compound	symmetry	case	theory	remark	result	lab value
HfSn3O8	P-42m	-	GGA-PBEsol	-	conduction-band effective mass 0.23 m_e	-
monoclinic LaAs₃O₈	Cm, #8	pressure: 3 GPa	WC	-	conduction-band effective mass 1.39 m_e	-
baddeleyite-type hafnium(IV) oxide	-	(001) in-plane biaxial strain of -1%	GGA-PBE	-	unit-cell edge length a 5.089 Å; b-axis lattice constant 5.138 Å; lattice constant c 5.369 Å; crystallographic density Dx 10.09 g/cm³; mean nearest-neighbour (NN) spacing 2.065 Å; shortest Hf–X distance (X in the first shell) 2.029 Å	HfO2 (P21/c): a = 5.117, b = 5.175, c = 5.291 Å (on the paper's own axes); unstrained HfO2 (monoclinic, P21/c): density = 10.3 g/cm³ (powder)
tetragonal Ni₂B (dinickel boride)	I4/mcm, #140	-	GGA-PBE	-	unit-cell edge length a 4.974 Å; lattice constant c 4.267 Å; crystallographic density Dx 8.067 g/cm³; mean nearest-neighbour (NN) spacing 2.133 Å	a = 4.98, c = 4.24 Å (CuAl2 type (C16)), density = 8.05 g/cm³ (tetragonal, theoretical density)
Sr2TiMnO6	P4/mmm	+0.8% biaxial strain in the (001) plane	GGA-PBEsol	not the ground state	cell volume per atom 11.5 Å^3/atom	-
rhombohedral ordered In₀.₄Ga₀.₆As	R3m, #160	-	GGA-PBEsol	-	formation energy from the elements -0.24 eV/atom	-
trigonal ordered NbS₀.₅Se₁.₅	P3m1, #156	-	PBE+D3(BJ)	-	cell volume per atom 20.6 Å^3/atom	-
In2NAs	P3m1	-	SevenNet-l3i5 (machine-learned potential)	-	cell volume per atom 21.9 Å^3/atom	-
Pb2HfTiO6	R3m	-	HSE	-	calculated energy gap 4.06 eV	-
monoclinic Hf₃CN₂	C2/m, #12	under biaxial strain of -3% in the (001) plane, other dimensions fixed	PET-MAD-S 1.6 (machine-learned potential)	-	strain energy per atom 43.96 meV atom⁻¹; half-trace of the in-plane stress tensor (compression negative) -21.79 GPa	-
InAlN2	P3m1	-	PET-OMat-S (machine-learned potential)	without LO-TO splitting	highest optical phonon frequency at Γ 694 cm⁻¹	-
beta-Ge3N4	P63/m	-1.5% uniaxial strain along [0001]	GGA-PBEsol	-	avg. transverse strain εT 0.336 %	-
monoclinic Fe₄CoNi	Pm, #6	-	PET-OMat-S (machine-learned potential)	without LO-TO splitting	highest optical phonon frequency at Γ 298 cm⁻¹	-
cubic Ca₂HgSb	Fm3̄m, #225	(111) in-plane biaxial strain of +2%	GGA-PBEsol	-	unit-cell edge length a 7.620 Å; crystallographic density Dx 6.048 g/cm³; mean nearest-neighbour (NN) spacing 3.222 Å; shortest Ca–X distance (X in the first shell) 3.219 Å; first-shell Ca bond distance (max.) 3.326 Å; perpendicular strain ε⊥ along the (111) normal -1.398 %	-
monoclinic ZnP₄ (zinc tetraphosphide)	P2₁/c, #14	-	HSE	-	calculated energy gap 0.72 eV	-
tetragonal Sr₂Co₂O₅	P4/mmm, #123	-	GGA-PBE	-	total magnetic moment per atom 0.59 μ_B/atom	-